Task: estimate the r²SCAN result for BeZnS2 (I-42d).
Answer: volume 16.8 Å^3/atom

Task: estimate the PET-OMAD-S (machine-learned potential) result for SrBe2PAs (I4mm, tetragonal).
Answer: volume 17.1 Å^3/atom

Task: estimate the r²SCAN result for LaCo3B2 (P6/mmm, hexagonal).
Answer: volume 11.3 Å^3/atom

Q: What does PET-OMAD-S+D3(BJ) (machine-learned potential) give for InGa2Al3As6 (P3m1, trigonal) ((0001)-plane biaxial strain: +4.5%, cell clamped out of plane)?
A: The E(ε) − E(0) is 43.56 meV per atom and the average in-plane normal stress (+ tensile, − compressive) is 6.082 GPa.

Q: What does optB86b-vdW give for ScSnSbTe4 (R3m)?
A: The CBM effective mass is 0.22 m₀.

Task: estimate the GGA-PBEsol result for V2H (C222, orthorhombic) (lattice parameters set to Ta2H values).
Answer: electron-phonon coupling parameter 0.745 and electron mean free path at room temperature 2.081 nm

Task: estimate the PET-OMAD-S (machine-learned potential) result for Al6P5As (C222, orthorhombic) (at 3 gigapascals).
Answer: volume 20.1 Å^3/atom

Task: estimate the HSE result for high-pressure clinoenstatite (MgSiO3) (C2/c) (at 4 GPa).
Answer: calculated E_g 6.81 eV
In experiments on MgSiO3 (enstatite, Pbca) at ambient pressure, the band gap is 8.8 eV (300 K, normal-incidence specular reflectance).

Task: estimate the r2SCAN+D3(BJ) result for Mo2W2Se7S (Cm, monoclinic) ([001] axis strained uniaxially by -0.5%).
Answer: volume 20.1 Å^3/atom

Task: estimate the optB88-vdW result for Ga7N3Sb4 (R3, rhombohedral) (remark: doubtful: it includes the strain energy of another functional's geometry).
Answer: formation energy from the elements -0.03 eV atom⁻¹

Task: estimate the PET-OMat-S (machine-learned potential) result for In2Ga5P3Sb4 (R3m, rhombohedral).
Answer: formation energy from the elements -0.18 eV atom⁻¹

Q: What does r²SCAN give for NbWMo2 (F-43m, cubic)?
A: The cell parameter a is 6.374 angstrom, the ρ_calc is 12.02 g/cc and the mean nearest-neighbor separation is 2.760 angstrom.

Q: What does PET-OMat-S (machine-learned potential) give for BaSi2 (P63/mmc, hexagonal)?
A: The formation energy from the elements is -0.34 eV atom⁻¹.
In experiments on BaSi2 (Pnma), the formation enthalpy is -140 kJ/mol (powder, Knudsen effusion vapour pressures).

Q: What does r²SCAN give for Cu2SnTe3 (Imm2, orthorhombic) (at 4.5 gigapascals) (remark: without LO-TO splitting)?
A: The highest phonon wavenumber at q = 0 (without LO–TO splitting) is 207 1/cm.

Task: estimate the GGA-PBEsol result for InGa3Sb4 (P-4m2, tetragonal).
Answer: frequency of the lowest Γ-point optical mode (negative values denote imaginary frequencies) 38.21 1/cm, mean κ_lat (T = 300 K) 12.67 W m⁻¹ K⁻¹, in-plane (⊥ c) lattice thermal conductivity at room temperature 13.80 W m⁻¹ K⁻¹, phonon thermal conductivity along the c-axis at room temperature 10.41 W m⁻¹ K⁻¹ and κ_l,avg (300 K, no isotope scattering) 12.81 W m⁻¹ K⁻¹

Task: estimate the HSE result for HfTaZn (Fmmm, orthorhombic).
Answer: volume 18.0 Å^3/atom

Task: estimate the PBEsol+D3(BJ) result for InAlO3 (R3m, rhombohedral) ([11-20] axis strained uniaxially by +0.5%).
Answer: volume 10.9 Å^3/atom

Q: What does SevenNet-l3i5 (machine-learned potential) give for LaZnAuAg (R3m, rhombohedral)?
A: The Voigt–Reuss–Hill shear modulus is 18.86 GPa, the Hill-averaged Young's modulus is 52.00 GPa, the c11 is 118.8 GPa, the c12 is 66.88 GPa, the c13 is 56.80 GPa and the c33 is 73.27 GPa.

Task: estimate the HSE result for AgInGeSe4 (I-4, tetragonal) ([001] axis strained uniaxially by +0.5%).
Answer: calculated E_g 1.90 eV
In the lab, unstrained AgInGeSe4 (tetragonal) shows a band gap of 1.58 eV.

Task: estimate the PET-OMat-S (machine-learned potential) result for La2TaNb3Ru4 (C222, orthorhombic).
Answer: formation energy from the elements -0.20 eV atom⁻¹

Task: estimate the HSE result for NiCu2In4 (R-3m) (+3% biaxial strain in the (0001) plane).
Answer: frequency of the lowest Γ-point optical mode (negative values denote imaginary frequencies) 61.97 1/cm

Task: estimate the HSE result for CuAgZnSiSTe3 (P1) (-1.6% biaxial strain in the (001) plane).
Answer: distance from silver to the furthest atom in its first coordination sphere 2.762 angstrom and ε_⊥ (normal to the (001) plane) 1.896 %

Q: What does EV93 give for Ti2Pt2GeSn (R3m, rhombohedral)?
A: The CBM effective mass is 0.60 m₀.

Q: What does GGA-PBEsol give for Mn2OsSi (Pmmm, orthorhombic) (biaxially strained by +2.4% in the (100) plane) (remark: doubtful)?
A: The DOS within ~0.2 eV of E_F is 0.500 states/eV per atom, the Fermi velocity averaged over the Fermi surface is 2.746 10⁵ m/s, the spin polarization P close to the Fermi level is 82.69 %, the maximum local spin moment is 2.754 μB, the E(ε) − E(0) is 16.94 meV per atom and the average in-plane normal stress (+ tensile, − compressive) is 9.576 GPa.

Task: estimate the HSE result for Sr2Y2O5 (C2/m, monoclinic) (lattice parameters set to Sr2Sc2O5 values).
Answer: calculated lowest direct band-gap energy E_dir 4.695 eV

Q: What does GGA-PBEsol give for ScHfSnN (P-6m2, hexagonal)?
A: The intrinsic resistivity at 300 K is 20.0 μΩ-cm.

Task: estimate the r²SCAN result for NbAuLi (Cmme, orthorhombic) (lattice parameters set to NbAuAg values).
Answer: mean nearest-neighbor separation 2.725 angstrom and mean bond length between the Li site and its 12 nearest neighbours 2.979 angstrom

Q: What does r2SCAN-L give for HfNb3C4 (Cmmm)?
A: The DOS within ~0.2 eV of E_F is 0.362 states/eV per atom.

Task: estimate the HSE result for LaPd4Cu (Cmmm, orthorhombic).
Answer: volume 17.9 Å^3/atom

Q: What does SevenNet-l3i5 (machine-learned potential) give for AlGa2NAs2 (Imm2, orthorhombic) (uniaxial ε_[100] = +2.25%, ε_⊥ = 0)?
A: The frequency of the lowest Γ-point optical mode (negative values denote imaginary frequencies) is 69.89 1/cm.

Task: estimate the r2SCAN+D4 result for Ca2CdIBr5 (Cm, monoclinic) ([010] axis strained uniaxially by -1.2%).
Answer: calculated E_g 3.21 eV

Q: What does HSE12 give for ScZrIn (I4mm, tetragonal)?
A: The volume is 23.0 Å^3/atom.